| Formula | Symmetry | Case | Functional | Remark | Result | measured |
|---|---|---|---|---|---|---|
| orthorhombic NbTiO$_{4}$ (niobium titanium oxide) | Cmmm, orthorhombic | (010) slab, 13.6 Å thick film | DFT-PBE | - | E$_{vac}$ − E$_{F}$ 4.40 eV | - |
| dhcp aluminum | P6$_{3}$/mmc, hexagonal | (0001) slab, 4.7 Å thick film | EAM (force field) | - | surface energy 0.63 J m⁻² | Al (fcc, Fm-3m): mean surface energy 1.1 J/m² |
| tetragonal NiRu intermetallic | P4/mmm, tetragonal | - | DFT-PBEsol | - | heat of formation 0.16 eV/atom | - |
| monoclinic Na$_{2}$LiRh$_{3}$O$_{6}$ (sodium lithium rhodium oxide) | C2/m, monoclinic | neutral lithium self-interstitial, supercell size: 36 atoms, reference: pure elements | DFT-r2SCAN | - | defect formation energy 1.05 eV | - |
| orthorhombic TaNbN$_{2}$ (tantalum niobium nitride) | Pmm2, orthorhombic | selenium-on-nitrogen substitution (site 2 of 4), substitution level 1/12 | DFT-PBE | doubtful: it includes the strain energy of another functional's geometry | ΔE$_{sub}$ 5.15 eV | - |
| hexagonal silicon dioxide (SiO$_{2}$) | P6$_{2}$22, hexagonal | - | DFT-PBE | - | volume per atom 14.2 Å³ per atom | volume 13.23 Å³/atom (diffraction) |
| Sn$_{2}$Ge$_{2}$Se$_{3}$S | - | nanosheet | rev-vdW-DF2 | - | mixing energy relative to isostructural SnGeSe$_{2}$ and SnGeS$_{2}$ sheets -3.706 meV per atom | - |
| SnSi7 | P-43m | neutral Si-on-Sn antisite, 32-atom cell | DFT-PBE | - | calculated largest gap near E$_{F}$ 0.371 eV; calculated occupied-unoccupied gap 0.371 eV | - |